Simulation summary

crystal & space group & case & functional & volume [Å³ per atom] & expt. \\
\hline
K4PtNiH4 & P4/mmm & -2% [110] uniaxial strain & GGA-PBEsol & 19.1 & - \\
BaSnHf$_{2}$O$_{6}$ & P4/mmm & - & MACE-MPA-0 (machine-learned potential) & 14.6 & - \\
zinc-blende Si$_{0.5}$Ge$_{0.5}$ & - & at 1 GPa & PET-OMat-S (machine-learned potential) & 21.7 & - \\
B2 AgSc & Pm$\bar{3}$m & - & GGA-PBEsol & 19.4 & volume = 19.86 Å³/atom (diffraction) \\
Pt2SSe3 & C2/m & - & GFN1-xTB (tight binding) & 18.7 & - \\
In3GaAs4 & P-43m & - & GGA-PBE & 28.1 & - \\
PtPd & Pm-3m & - & revPBE & 15.8 & - \\
ordered In$_{0.25}$Al$_{0.75}$As & P$\bar{4}$3m & - & GFN1-xTB (tight binding) & 22.6 & - \\
ScSb$_{3}$SeTe$_{5}$ & Cm & - & DFT-LDA & 29.7 & - \\
romarchite (tin monoxide) & - & - & r2SCAN+rVV10 & 17.2 & volume = 17.46 Å³/atom (diffraction) \\
NaMnSb & P4/nmm & - & CHGNet 0.3.0 (machine-learned potential) & 24.2 & - \\
ordered In$_{0.5}$Ga$_{0.5}$N & P$\bar{4}$m2 & - & PBE+D3(BJ) & 13.5 & - \\